Computed values

1. orthorhombic MgRh3 (Imm2, no. 44): r²SCAN cell volume per atom 14.1 A^3/atom
2. orthorhombic SrCd2Cl6 (Pbcn, no. 60): r²SCAN+rVV10 cell volume per atom 25.4 A^3/atom
3. monoclinic Hf2Te (C2/m, no. 12): PBEsol cell volume per atom 23.1 A^3/atom
4. triclinic CrRh7Se36Cl24 (P1, no. 1): r²SCAN+rVV10 cell volume per atom 25.9 A^3/atom
5. orthorhombic SiTe3 (Pnma, no. 62): r²SCAN cell volume per atom 35.5 A^3/atom
6. monoclinic niobium(IV) telluride: r²SCAN+D4 cell volume per atom 26.9 A^3/atom; vs observed: volume 26.20 Å³/atom (diffraction)
7. orthorhombic VCoAl (Cmcm, no. 63): r²SCAN cell volume per atom 12.1 A^3/atom
8. monoclinic Ag2HgSe2 (C2/m, no. 12): r²SCAN cell volume per atom 26.0 A^3/atom
9. BaAu2SnS4 (C2221): r²SCAN+rVV10 cell volume per atom 25.3 A^3/atom
10. kusachiite (bismuth cuprate): r²SCAN+U cell volume per atom 15.1 A^3/atom; vs observed: volume 15.03 Å³/atom (290 K, diffraction)
11. Ti2RuIr (Fm-3m): r²SCAN+rVV10 cell volume per atom 14.5 A^3/atom
12. cubic Mn4C (Pm-3m, no. 221): r²SCAN cell volume per atom 12.8 A^3/atom
13. tetragonal Sc2Cu2In (P4/mbm, no. 127): r²SCAN cell volume per atom 17.9 A^3/atom
14. sulvanite-type copper tantalum telluride: r²SCAN+rVV10 cell volume per atom 25.7 A^3/atom
15. monoclinic ZnBeSi2N4 (Pc, no. 7): r²SCAN cell volume per atom 9.3 A^3/atom
16. hexagonal YbNi5 (P6/mmm, no. 191): r²SCAN cell volume per atom 13.1 A^3/atom; vs observed: volume 13.41 Å³/atom (diffraction)
17. monoclinic Zn15NbO16 (Cm, no. 8): r²SCAN cell volume per atom 12.3 A^3/atom
18. monoclinic Li3Al2CrO6 (C2/m, no. 12): r²SCAN cell volume per atom 8.3 A^3/atom
19. orthorhombic BaAg2SiTe4 (I222, no. 23): r²SCAN cell volume per atom 32.6 A^3/atom
20. trigonal Bi4As2Se3 (P-3m1, no. 164): HSE06+D3 cell volume per atom 26.8 A^3/atom
21. monoclinic bismuth tungsten oxide (C2/m, no. 12): r²SCAN cell volume per atom 13.8 A^3/atom; vs observed: volume 14.40 Å³/atom (diffraction)
22. tetragonal Pd4Au3Sn (I4/mmm, no. 139): r²SCAN cell volume per atom 16.5 A^3/atom
23. tetragonal Fe2Ni5Ga (P4/mmm, no. 123): r²SCAN cell volume per atom 11.2 A^3/atom
24. triclinic MgCr2F12 (P-1, no. 2): r²SCAN+U+rVV10 cell volume per atom 11.8 A^3/atom
25. hexagonal InHf4N3 (P63/mmc, no. 194): LDA cell volume per atom 13.5 A^3/atom
26. triclinic Mg2Sn2(TeO4)(SO4)5 (P1, no. 1): r²SCANh cell volume per atom 13.9 A^3/atom
27. orthorhombic Y4HgS2 (Cmcm, no. 63): PBEsol cell volume per atom 23.9 A^3/atom
28. tetragonal Sc2S (P4/nmm, no. 129): PBEsol cell volume per atom 20.0 A^3/atom
29. tetragonal Rb2HgO2 (I4/mmm, no. 139): r²SCAN+rVV10 cell volume per atom 23.6 A^3/atom; vs observed: volume 24.20 Å³/atom (diffraction)
30. rhombohedral Ge3Te4 (R-3m, no. 166): r²SCAN+rVV10 cell volume per atom 27.3 A^3/atom
31. monoclinic YAl3O6 (C2/c, no. 15): r²SCAN cell volume per atom 10.7 A^3/atom
32. Sr2CdTeO6 (Fm-3m): r²SCAN+rVV10 cell volume per atom 13.7 A^3/atom